Zr2N2O (C2/m) / HSE06 hybrid DFT / volume per atom: 14.6 Å³ per atom
SrZnSn (P63/mmc) / r2SCAN meta-GGA / volume per atom: 28.2 Å³ per atom
MgCdHgZnTe4 (Pm) / DFT (PBEsol) / volume per atom: 32.4 Å³ per atom
Pb7S2SeTe4 (R3m) / PET-MAD-S 1.6 (machine-learned potential) / volume per atom: 31.8 Å³ per atom
Ca2Mg3Pd2 (C2/m), +2% biaxial strain in the (001) plane / DFT (PBEsol) / volume per atom: 22.7 Å³ per atom
Y6NiPdAg4 (C2/m) / HSE06 hybrid DFT / volume per atom: 22.9 Å³ per atom
TaO (R-3m) / r2SCAN meta-GGA / volume per atom: 11.1 Å³ per atom; vs measured: TaO (Fm-3m): volume = 10.50 Å³/atom (diffraction)
delta-WC / MACE-MPA-0 (machine-learned potential) / volume per atom: 10.2 Å³ per atom; vs measured: volume = 10.38 Å³/atom (diffraction)
TaZrMo2P4 (Amm2) / BEEF-vdW / volume per atom: 15.8 Å³ per atom
ZrAl3-type Pd3In (I4/mmm), (100) in-plane biaxial strain of +2% / MS2 / volume per atom: 15.9 Å³ per atom
SrSeO4 (I41/amd) / PET-OMAD-S (machine-learned potential) / volume per atom: 15.4 Å³ per atom; vs measured: SrSeO4 (P21/c): volume = 14.52 Å³/atom (diffraction)
BaAg2TiF8 (P2/m), pressure: 4 GPa / DFT (PBEsol) / volume per atom: 14.2 Å³ per atom
AuMg5 (P-62m) / HSE06 hybrid DFT / volume per atom: 20.1 Å³ per atom
CsAcTeSe (R3m), +0.5% uniaxial strain along [11-20] / r2SCAN meta-GGA / volume per atom: 42.9 Å³ per atom
Pt2NiAl3 (R3m) / DFT (PBEsol) / volume per atom: 16.3 Å³ per atom
AlGe3C3N (Pm) / r2SCAN meta-GGA / volume per atom: 11.6 Å³ per atom
Sn2Cd3Se2Te3 (R3m) / DFT (PBEsol) / volume per atom: 26.6 Å³ per atom
rock-salt GaN (Fm-3m), +1% uniaxial strain along [001] / r2SCAN meta-GGA / volume per atom: 9.5 Å³ per atom; vs measured: unstrained GaN (P63mc): volume = 11.52 Å³/atom (diffraction)
C40 TaSi2 (P6222), pressure: 10 GPa / SevenNet-0 (machine-learned potential) / volume per atom: 13.9 Å³ per atom; vs measured: TaSi2 (P6422) at ambient pressure: volume = 14.47 Å³/atom (diffraction)
LaNi3Cu2 (P6/mmm) / HSE06 hybrid DFT / volume per atom: 14.7 Å³ per atom
Ag4Se3S (Pm) / DFT (PBEsol) / volume per atom: 20.3 Å³ per atom
NbWS4 (Amm2) / rVV10 / volume per atom: 19.4 Å³ per atom
PbSnS3 (C2/m) / HSEsol / volume per atom: 24.5 Å³ per atom
SrIn5 (P6/mmm) / DFT (PBEsol) / volume per atom: 26.7 Å³ per atom
Na2Pt3Se4 (Fmmm) / vdW-DF-cx / volume per atom: 22.5 Å³ per atom
NiAlSb (F-43m) / DFT-LDA / volume per atom: 16.6 Å³ per atom
NaCl-type CsBr / DFT-LDA / volume per atom: 43.4 Å³ per atom
Ca2PN3 (Cmc21) / r2SCAN meta-GGA / volume per atom: 13.8 Å³ per atom
Sn3SSe2 (C2/c) / PET-OMat-S (machine-learned potential) / volume per atom: 26.8 Å³ per atom
RbCuO2 (Cmcm) / DFT (PBEsol) / volume per atom: 19.2 Å³ per atom; vs measured: volume = 19.50 Å³/atom (diffraction)
ScAu4 (I4/m), under uniaxial strain of +1.6% in the [110] direction / r2SCAN meta-GGA / volume per atom: 17.8 Å³ per atom
Cu2Ga2Te3Se (C2) / DFT (PBEsol) / volume per atom: 25.4 Å³ per atom